Compound & Space group & Case & experimental value & Theory & Remark & Result \\
\hline
triclinic Mg3ZnSi4N8 & #1 & - & - & PBE & - & mean electron mass 0.35 m_e \\
β-Cu2P2O7 & #12 & (110) surface, 5.2 Å film & - & r2SCAN & - & ionization energy 7.4 eV \\
orthorhombic NbV & #65 & (010) surface, 9.3 Å film & - & SevenNet-l3i5 (machine-learned potential) & - & surface energy 1.7 J/m2 \\
3C-SiC & #216 & (110) surface, 9.3 Å film, hydrogen-capped & - & LDA & - & ionization energy 5.2 eV \\
Zr2SnGeO8 & I-42m & - & - & PBEsol & - & density 6.379 g/cm³; mean distance to the nearest neighbour 1.949 Å; lattice constant a 5.003 Å; lattice constant c 10.44 Å; mean distance from Zr to its 4 nearest neighbours 2.045 Å; mean distance from Sn to its 4 nearest neighbours 2.158 Å \\
tetragonal Sc2AsPO8 & #119 & neutral P-on-As antisite, 48-atom cell & - & HSE06 & - & calculated widest gap near the Fermi level 5.976 eV; calculated gap between filled and empty levels 5.976 eV \\
antifluorite Na2S & - & (111) surface, 11.3 Å film & - & PBE & doubtful: it includes the strain energy of another functional's geometry & surface energy 0.2 J/m2 \\
rhombohedral Ta2W2O11 & #166 & - & - & LDA & - & mean electron mass 0.67 m_e \\
trigonal In2SeS & #156 & nanosheet, 1 layer & - & HSE06@PBE & doubtful & electron affinity 4.3 eV \\
InPb4Te5 & I4/mmm & (100) surface, 9.0 Å film & - & PBE & - & density of states within about 0.2 eV of the Fermi level 0.118 states/eV per atom \\
PtCu4 & Immm & - & - & MEAM (force field) & without LO-TO splitting & top optical phonon 205 cm-1 \\
Al2PAs & R3m & - & - & PBEsol & - & energy of formation -0.5 eV/atom \\
rhombohedral GaSc3O6 & #148 & neutral Ga vacancy, 40-atom cell, from the pure elements & - & PET-OMat-S+D3(BJ) (machine-learned potential) & - & defect formation energy 9.7 eV \\
tetragonal In2AlAs3 & #119 & Se replacing As (next to 2 Al and 2 In), 1 in 15 & - & r²SCAN+rVV10 & - & calculated widest gap near the Fermi level 0.641 eV; calculated gap between filled and empty levels 0.000 eV \\
trigonal HfSn3S8 & #164 & nanosheet, 3 layers & - & LDA & - & electron affinity 6.1 eV \\
orthorhombic YSc2N3 & #71 & - & - & MACE-MPA-0+D3(BJ) (machine-learned potential) & - & bulk modulus 185 GPa \\
trirutile MgSb2O6 & - & - & a = 4.63, c = 9.21 Å (trirutile) & r2SCAN & - & lattice constant a 4.667 Å; lattice constant c 9.264 Å \\
tetragonal NaHgAs & #129 & - & - & PBEsol & - & volume 24 Å³/atom \\
ZrSiC2 & P3m1 & (11-20) surface, 6.6 Å film & - & LDA & doubtful: it includes the strain energy of another functional's geometry & surface energy 1.6 J/m2 \\
ZrTe2 & P-3m1 & - & formation enthalpy -294.1 kJ/mol (powder, 298.15 K, fluorine combustion calorimetry) & MACE-MPA-0 (machine-learned potential) & doubtful: it includes the strain energy of another functional's geometry & energy of formation -0.9 eV/atom \\
GeSiC2 & P3m1 & N substituting for C (next to 3 Si), 1 in 18 & - & PBE+D3(BJ) & doubtful & lattice constant c 6.542 Å; change in volume per atom -2.106 % \\
orthorhombic Sc3In2N5 & #71 & - & - & RPBE & doubtful: it includes the strain energy of another functional's geometry & energy of formation -0.8 eV/atom \\
bcc Fe & Im-3m & - & volume 11.64 Å³/atom (10 K, diffraction) & EAM (force field) & - & volume 12 Å³/atom \\
cubic CsPbCl3 & #221 & - & volume 35.22 Å³/atom (diffraction) & r2SCAN & - & volume 37 Å³/atom \\